Computed values

According to r²SCAN+rVV10, an ultrathin sheet of TaMoSe2S2 in Cm (1L) (remark: doubtful) has a work function of 5.60 eV.
According to PBEsol, the C40 chromium disilicide(0001) surface (6.3 Å thin film) has a surface energy of 2.18 J/m².
In experiments on bulk PbS0.5Se0.5 (alloy, Fm-3m), the band gap is 0.33 eV (300 K). At the PBEsol level, the (010) surface of Pb2SSe in C2/m (4.2 Å film) shows a calculated band gap of 1.62 eV.
According to WC, a film, in (001) orientation, of MoCo2B4 (~12 Å thick, outermost Co replaced by Ru) has a density of states within about 0.2 eV of the Fermi level of 0.341 states/eV per atom.